Computed values

Measurements on bulk ErMnO3 (P63cm) find an optical gap of 1.35 eV (powder, absorption edge). HSE06 hybrid DFT gives the (001) surface of ErMnO3 [Pnma] (5.2 Å film) a theoretical Eg of 3.00 eV.
HSE06 hybrid DFT gives the (100) ordered Sr0.8Ca0.2S surface [I4/mmm] (8.4 Å slab) a theoretical minimum direct band gap of 3.090 eV.
DFT (PBEsol) gives ordered Mg1.5Zn1.5Ga [Cmcm] a theoretical Eg of 0.00 eV.
DFT (PBEsol) predicts that a neutral vacant Cd site (site 2 of 2) in Cd2YSbO6 [R3] (40 atoms per supercell, pure elements as reference) has a formation energy of 4.97 eV.